Computed values

Formula  Symmetry  Case  Method  Remark  Volume [Å³ per atom]  measured
Al4 As8 Ga3 In1  C2  at 4.5 GPa  r²SCAN  -  22.2  -
Hf4CrAlN2  P-6m2  -  r²SCAN  doubtful  15.0  -
As2 Mn1 O6  P-31m  -  N12  -  10.2  -
Cs1 Se3  P-1  +2.4% uniaxial strain along [001]  GGA-PBEsol  -  33.6  -
Hf1 K2 Se4 Sn1  Cmmm  P2/m order with 62% unlike pairs  r²SCAN  -  28.8  -
Ba1 Bi1 F1 Te2  C2/m  -  PET-MAD-S 1.6+D3(BJ) (machine-learned potential)  -  31.4  -
Mo1 Se4 Te2 W2  P3m1  +1.5% biaxial strain in the (0001) plane  HSE06+D3  -  22.9  -
Al4 In2 P1 Sb5  P3m1  -  GGA-PBEsol  -  29.4  -
C2 Hf1 Si1 V3  Cmcm  -  MACE-MPA-0 (machine-learned potential)  -  12.0  -
Ni1 Sb1 U1  P63/mmc  -  MACE-MPA-0 (machine-learned potential)  -  19.3  -
Al4 Ce1 Ga2 Ir1  P4/mmm  -  vdW-DF2  -  19.8  -
Pd3Al5  Pmmm  -  MS-PBEl  -  14.7  -
Pb7 Se3 Te4  R-3m  R-3m order with 43% unlike pairs  MACE-MPA-0 (machine-learned potential)  -  33.1  -
N4 Na2 Ti1 W1  I-4  -  PBEsol0+SOC  -  14.4  -
Al2 As3 In2 P1  Cmmm  -  GGA-PBEsol  -  20.0  -
Ag2 Cd1 Se3 Sn1 Te1  Cm  -  MACE-MPA-0+D3(BJ) (machine-learned potential)  -  29.0  -
Sb1 Sc5  Cmmm  -  r²SCAN  -  23.5  -
LuMn2Sn2  I4/mmm  -3% biaxial strain in the (100) plane  HISS  not the ground state  22.6  -
Au3 La3 Sb4  I-43d  -  r2SCAN+D4  -  26.3  -
Co3 Ga1 Sc2  R-3m  -  r²SCAN  -  13.9  -
Bi3 S3 Sb1 Te3  Pm  -  r2SCAN+rVV10  -  30.1  -
Co4 Nb5 Ni2 Ti1  Imm2  -  PET-OMat-S (machine-learned potential)  -  14.2  -
O9 Si4 Sn1  C2  -  HSE  -  11.2  -
Ta5WMn4  P4/mmm  at 3 GPa  r2SCAN+rVV10  -  14.4  -
B1 In2 N7 Sc4  I4mm  -  r²SCAN  -  11.4  -
Ta1 Zn7  Fm-3m  -  HSEsol  -  14.7  -
Ag1 La1 Se3 Sr1  C2/m  -1.5% biaxial strain in the (010) plane  PET-OMAD-S (machine-learned potential)  -  26.8  -
Ag1 Hg2 In1 Se4  Ama2  -  GAM  -  31.9  -
Pd2CuSn  P4/mmm  -  GGA-PBEsol  -  15.1  -
Al1 Mo3 Nb3 Zr1  R3  -  MACE-MPA-0 (machine-learned potential)  -  17.3  -
hexagonal close-packed Li  -  -  SevenNet-l3i5 (machine-learned potential)  -  20.1  volume 21.34 Å³/atom (78 K, diffraction)
Mn2 Zn3 Zr1  P4/mmm  -3% biaxial strain in the (001) plane  PET-OMat-S (machine-learned potential)  -  15.2  -